DFT results

HSEsol predicts that a two-dimensional crystal of trigonal BiTeI (P3m1) (1 monolayer) has a calculated band gap of 2.18 eV. When bulk BiTeI (trigonal polar layered, P3m1) is measured, the band gap is 0.36 eV (optical spectroscopy). DFT (PBE) gives rhombohedral Na5Li3HfO6 (R3) a calculated band gap of 3.04 eV. DFT (PBEsol) gives a two-dimensional crystal of trigonal Ge2P2Te (P-3m1) (thickness of 3 layers) a calculated band gap of 0.00 eV. vdW-DF-cx gives orthorhombic GeSiO4 (C222_1) a calculated band gap of 4.14 eV.